DFT results

## Y4Zr3ScP4 (space group C2/m)
r2SCAN results
mean interatomic distance between scandium and its 8 nearest neighbouring atoms: 2.845 Å
mean interatomic distance between zirconium and its 8 nearest neighbouring atoms: 2.842 Å

## wurtzite ZnSe, P = 1 GPa
PBEsol results
bulk elastic modulus: 70 GPa
experiment: ZnSe (zincblende, F-43m) at ambient pressure: bulk modulus = 62 GPa (ultrasonic)

## Ba2ZnH6 (space group P-3m1)
r2SCAN results
me*: 0.38 m0

## TiCoIrAl (space group Pmmm)
PET-OMat-S (machine-learned potential) results
remark: without LO-TO splitting
highest-frequency Γ mode without LO–TO splitting: 359 cm^-1

## CrSi2 (space group Fddd)
PBEsol+DMFT results
largest long-lived d-shell local moment in the paramagnetic state: 0.083 Bohr magnetons
largest instantaneous d-shell moment m_inst: 1.824 Bohr magnetons

## HfIrPdIn (space group F-43m)
PBEsol results
ΔHf: -0.66 eV/atom

## GaAl5P3As3 (space group P3m1)
r2SCAN results
ΔHf: -0.64 eV/atom

## polar orthorhombic HfO2 (space group Pca2_1), +1% uniaxial strain parallel to [100]
PET-OMAD-S (machine-learned potential) results
mean κ_lat (T = 300 K): 9.709 W/m·K
direction-averaged lattice contribution to the thermal conductivity at 300 K with every element isotopically pure: 9.738 W/m·K
experiment: unstrained HfO2 (phase not stated): thermal conductivity = 1.7 W/(m K) (298 K, typical insulator ceramic, specific gravity 9.0)

## MnInGaTe4 (space group I-4)
TASK results
remark: not the ground state
net magnetization: 0.71 μB per atom

## KAlO2 (space group Pna21), on the lattice of AgAlO2
AM05 results
calculated VBM–CBM gap: 4.77 eV

## Cu2HgSiSeTe3 (space group Cm)
SevenNet-l3i5 (machine-learned potential) results
softest optical mode frequency at q = 0 (negative if unstable): 33.01 cm^-1

## YVSe4 (space group I4_1/a)
PBEsol results
cell volume per atom: 24.2 Å³ per atom

## ZrCuGaAl (space group Pmmm)
r2SCAN results
softest optical mode frequency at q = 0 (negative if unstable): 99.02 cm^-1
electron-phonon coupling strength λ: 0.294
conduction-electron mean free path at 300 K: 10.65 nm

## CoCuCrS4 (space group P222)
rVV10 results
DOS near EF (about ±0.4 eV): 0.488 states/eV per atom
spin polarization near the Fermi level: -56.11 %
modulus of rigidity (Hill average): 14.62 GPa
Hill-averaged Young's modulus: 37.98 GPa
highest Γ-point phonon frequency of the simulation cell: 455.5 cm^-1
maximum local spin moment: 1.469 Bohr magnetons

## NaHS (space group I4/m), +2.4% equibiaxial strain in (001), other strain components zero
PBEsol results
remark: without LO-TO splitting
highest-frequency Γ mode without LO–TO splitting: 2363 cm^-1

## Hf2TiAl (space group Fm-3m)
PBEsol+SOC results
DOS near EF (about ±0.2 eV): 1.236 states/eV per atom
maximum local spin moment: 0.938 Bohr magnetons
max. abs. orbital moment on a single atom: 0.053 Bohr magnetons

## Ba2AuAlO4 (space group P4/mmm)
rMGGAC results
me*: 0.99 m0

## Zr2Ge (space group I4/mcm)
MACE-MPA-0 (machine-learned potential) results
highest Γ-point phonon frequency of the simulation cell: 204.0 cm^-1

## Ni2AuGa (space group P4/mmm), biaxially strained by +2.4% in the (001) plane
r²SCAN-L results
DOS near EF (about ±0.2 eV): 0.375 states/eV per atom
mean Fermi velocity ⟨vF⟩: 2.760 10⁵ m/s
E_strained − E_unstrained: 5.774 meV atom⁻¹
avg. in-plane stress (+ = tension): 3.385 GPa

## MnNi7 (space group Fm-3m)
HSE06 results
remark: doubtful: the cells may be in different spin or electronic states, so their differences needn't come from the stated change
net magnetization: 1.18 μB per atom

## Rb2ZnSnTe4 (space group I-42m)
r2SCAN results
remark: without LO-TO splitting
highest-frequency Γ mode without LO–TO splitting: 200 cm^-1

## CaZrSe2 (space group P63/mmc)
HSE06 results
calculated VBM–CBM gap: 0.39 eV

## CaScSb (space group P4/nmm)
PET-OMat-S (machine-learned potential) results
softest optical mode frequency at q = 0 (negative if unstable): 81.36 cm^-1

## ordered W0.5Mo0.5S2 (space group R3m)
GW (G0W0 from HSE06) results
calculated direct gap Eg,dir: 2.385 eV
experiment: W0.5Mo0.5S2 (alloy, P63/mmc): smallest direct gap = 1.85 eV (photoluminescence)